Crystal & Symmetry & System & Theory & Remark & Result & experiment \\
\hline
WTiTe4 & P-6m2 & - & optB88-vdW & - & volume per atom 28.1 Å3/atom & - \\
AlB$_{3}$N$_{4}$ & Imm2 & at 2 GPa & r2SCAN+rVV10 & - & calculated smallest direct gap 3.183 eV & - \\
AuPt & Fd$\bar{3}$m & - & PBE & doubtful: it includes the strain energy of another functional's geometry & energy per atom referenced to the R$\bar{3}$m atomic arrangement 1.540 meV per atom & - \\
Cr3Si-type Mo$_{3}$Si & - & - & PBE & - & lattice parameter a 4.906 Å; density ρ 8.883 g/cm^3; mean NN distance 2.526 Å & a = 4.888 Å (A15), density = 8.94 g/cm³ (cubic) \\
Pb$_{4}$Sn$_{4}$C$_{5}$Ge$_{3}$ & P3m1 & - & rev-vdW-DF2 & - & volume per atom 21.8 Å3/atom & - \\
paratellurite (TeO$_{2}$) & - & +3% (100) biaxial strain & HSE06@PBE & - & calculated smallest direct gap 4.171 eV & unstrained TeO2 (alpha-TeO2 (paratellurite), P41212): smallest direct gap = 3.79 eV (powder, diffuse reflectance spectroscopy) \\
HfBaGeCl & R3m & - & PET-MAD-S 1.6 (machine-learned potential) & - & lowest optical phonon frequency at Γ (imaginary shown as negative) 61.76 cm⁻¹ & - \\
YNi3 & Pm-3m & - & PET-OMat-S (machine-learned potential) & - & volume per atom 14.2 Å3/atom & YNi3 (R-3m): volume = 14.57 Å³/atom (diffraction) \\
Ti3SnO8 & C2/m & +1.2% biaxial strain in the (001) plane & LDA & - & longest center-to-vertex distance in the Sn coordination polyhedron 2.057 Å; out-of-plane strain ε$_{⊥}$ for the (001) orientation -1.570 % & - \\
WCuBa$_{2}$O$_{6}$ & Fm$\bar{3}$m & shear strain of +1.2% between the [110] and [001] directions & LDA & - & calculated E$_{g}$ 0.00 eV & - \\
MnMgSeTe & Pmm2 & - & LDA & - & magnetization M 0.00 Bohr magnetons per atom & - \\
ordered In$_{0.5}$Al$_{0.5}$N & P3m1 & +2% (11$\bar{2}$0) biaxial strain & PBEsol & - & lowest optical phonon frequency at Γ (imaginary shown as negative) 141.8 cm⁻¹ & - \\
SnO & Pmn2$_{1}$ & - & SevenNet-0 (machine-learned potential) & doubtful: it includes the strain energy of another functional's geometry & total-energy difference E − E_Cmce -36.19 meV per atom & - \\
AgVLu & Fmm2 & - & revPBE & - & density of states within about 0.4 eV of the Fermi energy 0.718 states/eV per atom; largest single-site spin moment (m$_{max}$) 2.297 Bohr magnetons & - \\
MnMgO$_{3}$ ilmenite & - & - & PBE & not the ground state & magnetization M 0.60 Bohr magnetons per atom & - \\
GeScSbSe$_{4}$ & I$\bar{4}$m2 & - & PET-OMat-S (machine-learned potential) & without LO-TO splitting & highest optical phonon frequency at Γ 249 cm⁻¹ & - \\
Al$_{2}$O$_{3}$ & R3m & -0.75% [11$\bar{2}$0] uniaxial strain & rigid-ion Morse (force field) & - & volume per atom 8.8 Å3/atom & unstrained Al2O3 (R-3c): volume = 8.50 Å³/atom (diffraction) \\
CuGaTi2Se6 & P4/mmm & - & MACE-MPA-0 (machine-learned potential) & - & volume per atom 23.8 Å3/atom & - \\
AlGaInN$_{3}$ & P3m1 & -1.5% (0001) biaxial strain & PBE & - & calculated E$_{g}$ 0.70 eV & - \\
olivine-type FeCaSiO$_{4}$ & - & - & PBE+U & - & largest single-site spin moment (m$_{max}$) 3.750 Bohr magnetons & - \\
WMoIrCoCu4 & Amm2 & - & r2SCAN & - & calculated E$_{g}$ 0.00 eV & - \\
CrMnP2S6 & C2 & - & rev-vdW-DF2 & - & lattice parameter a 5.897 Å; unit-cell parameter b 10.21 Å; c lattice constant 6.559 Å; density ρ 3.180 g/cm^3; mean NN distance 2.151 Å; angle between the a and c axes of the conventional cell 107.2 degrees & - \\
CuLiO$_{2}$ & C2/m & at 10 GPa & PBEsol & - & longest center-to-vertex distance in the Li coordination polyhedron 2.039 Å; volumetric change -9.896 % & - \\
ordered Zr$_{0.5}$Ti$_{0.5}$Se$_{2}$ & - & 2D sheet & PBE+SOC & doubtful & work function φ 5.33 eV & - \\
Ta4NbC5 & I4/mmm & - & PET-OMAD-S (machine-learned potential) & - & formation energy from the elements -0.68 eV atom⁻¹ & - \\
HgB$_{2}$CSi & Pmn2$_{1}$ & - & PBEsol & - & density ρ 6.458 g/cm^3; mean NN distance 1.894 Å; lattice parameter a 2.896 Å; unit-cell parameter b 11.75 Å; c lattice constant 3.965 Å; average distance from the Si site to its 4 nearest neighbors 2.082 Å & - \\
Ge$_{5}$C & I$\bar{4}$m2 & - & PBEsol & - & density ρ 5.530 g/cm^3; mean NN distance 2.264 Å; lattice parameter a 3.739 Å; c lattice constant 16.12 Å; average distance from the C site to its 4 nearest neighbors 2.141 Å & - \\
Pd$_{3}$Ir & P$\bar{6}$m2 & at 2 GPa & LDA & - & volume per atom 14.0 Å3/atom & - \\
PbSnGe$_{2}$Si$_{16}$ & Pm & - & PET-OMat-S (machine-learned potential) & - & volume per atom 22.2 Å3/atom & - \\
Ni$_{2}$CoMn & Pmmm & +1.5% (010) biaxial strain & PBEsol & - & longest center-to-vertex distance in the Ni coordination polyhedron 2.569 Å; out-of-plane strain ε$_{⊥}$ for the (010) orientation -1.582 % & - \\
GeSiN$_{2}$O & P2$_{1}$ & - & PBE & - & minimum first-shell distance around Si 1.640 Å; longest center-to-vertex distance in the Si coordination polyhedron 1.747 Å & - \\
CrWTaC & P$\bar{3}$m1 & P$\bar{3}$m1 chemical order, 17% hetero-pairs & LDA & - & density ρ 14.18 g/cm^3; mean NN distance 2.251 Å; lattice parameter a 2.973 Å; c lattice constant 26.24 Å & - \\